DFT results

We ran GGA-PBE on Ba2PbTiO6 (Fm-3m, no. 225) and found that its mean high-frequency relative permittivity is 6.275, its mean long-wavelength refractive index is 2.505 and its signed birefringence (nε − nω) is 0.000.
We ran GGA-PBEsol on Pd3PtGe2Si2 (Pm, no. 6) and found that its formation energy from the elements is -0.6 eV atom⁻¹.
We ran SCAN on Pb2FeNbO6 (P4/mmm) and found that its theoretical bandgap is 0.0 eV. When PbFe0.5Nb0.5O3 (perovskite, Cm) is measured, the band gap is 2.55 eV (powder, UV-Vis spectroscopy).
When MnCuCd2 (P4/mmm, no. 123) (-1.2% biaxial strain in the (001) plane) is calculated with GGA-PBEsol, the DOS within ~0.2 eV of EF is 0.633 states/eV per atom, the spin polarisation near the Fermi level is -50.28 % and the max. atomic spin moment ms is 3.796 μB.
We ran LDA on Mo3CrN4 (C2/m) (at 10 GPa) and found that its theoretical bandgap is 0.0 eV.
When ordered Sn0.25Ge0.5Si0.25O2 (Imm2, no. 44) is calculated with GGA-PBEsol, the directional harmonic mean hole mass ⟨1/mh*⟩⁻¹ is 1.352 m₀, the G_VRH is 128.1 GPa, the VRH Young's modulus is 323.7 GPa, the highest zone-center phonon frequency of the computed cell is 835.1 1/cm and the ΔE relative to the Cmmm configuration is 7.128 meV atom⁻¹.
When LaPd2Si (R-3m, no. 166) is calculated with GGA-PBE, the DOS within ~0.2 eV of EF is 0.562 states/eV per atom and the average band velocity magnitude at EF is 5.618 10⁵ m/s.
When ordered Hg0.5Zn0.5Se0.5Te0.5 (R3m, no. 160) is calculated with HSE03, the theoretical bandgap is 0.3 eV.